Calculated properties

r2SCAN + spin-orbit coupling gives elemental phosphorus (Pm) a SOC-corrected r2SCAN band gap of 1.23 eV. In the lab, P (black phosphorus (orthorhombic), Cmce) shows a band gap of 0.33 eV (4.4 K, scanning tunneling spectroscopy). r2SCAN + spin-orbit coupling gives Ca2AsBr (C2/c) a SOC-corrected r2SCAN band gap of 1.67 eV. r2SCAN + spin-orbit coupling gives Fr2LiSbCl6 (Fm-3m) a SOC-corrected r2SCAN band gap of 3.05 eV. r2SCAN + spin-orbit coupling predicts that orthorhombic niobium oxide phosphate (Pnma) has a SOC-corrected r2SCAN band gap of 2.77 eV. r2SCAN + spin-orbit coupling predicts that CdHfGeO5 (C2/c) has a SOC-corrected r2SCAN band gap of 3.14 eV. r2SCAN + spin-orbit coupling gives Mg2SnTa2O8 (C2/c) a SOC-corrected r2SCAN band gap of 3.15 eV. r2SCAN + spin-orbit coupling predicts that Ba2PbThO6 (P21/c) has a SOC-corrected r2SCAN band gap of 2.48 eV. r2SCAN + spin-orbit coupling predicts that BaBSe3 (P21/c) has a SOC-corrected r2SCAN band gap of 1.53 eV. r2SCAN + spin-orbit coupling gives KLi2LaBr6 (R3) a SOC-corrected r2SCAN band gap of 3.95 eV. r2SCAN + spin-orbit coupling gives Rb2NaAlAs2 (Ibam) a SOC-corrected r2SCAN band gap of 1.62 eV. r2SCAN + spin-orbit coupling gives Fr2GeF6 (P-3m1) a SOC-corrected r2SCAN band gap of 6.69 eV. r2SCAN + spin-orbit coupling gives palladium(IV) oxide (R-3m) a SOC-corrected r2SCAN band gap of 1.36 eV. r2SCAN + spin-orbit coupling predicts that SrCa3N2I2 (P3m1) has a SOC-corrected r2SCAN band gap of 2.60 eV. r2SCAN + spin-orbit coupling predicts that BaSr2Sc2O6 (I4/mmm) has a SOC-corrected r2SCAN band gap of 2.35 eV. r2SCAN + spin-orbit coupling predicts that W2MoS6 (P3m1) has a SOC-corrected r2SCAN band gap of 1.00 eV. r2SCAN + spin-orbit coupling predicts that Ba2GaTaO6 (R-3m) has a SOC-corrected r2SCAN band gap of 4.21 eV.